r2SCAN+rVV10 predicts that NaGeSiN3 [Cc] has an average volume per atom of 11.2 Å³ per atom.
r2SCAN meta-GGA gives GdSn2NbV8O28 [P-1] an average volume per atom of 16.7 Å³ per atom.
r2SCAN+rVV10 gives Hg32Be6GeTcSe40 [P-4] an average volume per atom of 26.7 Å³ per atom.
r2SCAN meta-GGA gives TcAlGe [C2/c] an average volume per atom of 14.2 Å³ per atom.
r2SCAN meta-GGA gives TaO (tantalum monoxide) [Pm-3m] an average volume per atom of 12.4 Å³ per atom. Experimentally, TaO (Fm-3m) has a volume of 10.50 Å³/atom (diffraction).
r2SCAN+U predicts that Zn2CoTa2O8 [C2/c] has an average volume per atom of 11.2 Å³ per atom.
r2SCAN meta-GGA gives Ag7MnTiV7O8F32 [P1] an average volume per atom of 12.9 Å³ per atom.
r2SCAN+rVV10 predicts that Sn2TeSe3 [R-3m] has an average volume per atom of 28.4 Å³ per atom.